Simulation summary

tetragonal TiPbO3, -1.6% strain applied along the [001] axis
functional: GW (G0W0@PBE)
computed smallest direct gap: 4.610 eV

cubic CsBr in Fm-3m, with the lattice vectors of CsI
functional: HSE06@PBE
computed band gap: 5.14 eV
experimental value: unstrained CsBr (Pm-3m): band gap 7.3 eV

orthorhombic PdPtGeSi in Pmn21
functional: PET-OMAD-S (machine-learned potential)
energy relative to the Pm order: -1.888 meV/atom

tetragonal TaAlPb2O6 in P4/mmm, 8 GPa
functional: PET-OMAD-S (machine-learned potential)
volume: 11.7 Å³ per atom

cassiterite (SnO2)
functional: PBE0@PBE
computed band gap: 3.05 eV
experimental value: band gap 3.7 eV (rutile)

orthorhombic ZnCdMgO3 in Imm2, -3% strain applied along the [100] axis
functional: DFT-PBE
remark: without LO-TO splitting
highest zone-center phonon: 548 cm⁻¹

trigonal ZnMg2O3 in P-3m1, uniaxial ε_[0001] = -1.5%, ε_⊥ = 0
functional: PET-OMat-S (machine-learned potential)
energy relative to the unstrained cell: 2.194 meV/atom
uniaxial stress, positive in tension: -4.779 GPa

In3PSb2 in I4/mmm
functional: PET-OMAD-S (machine-learned potential)
volume: 25.2 Å³ per atom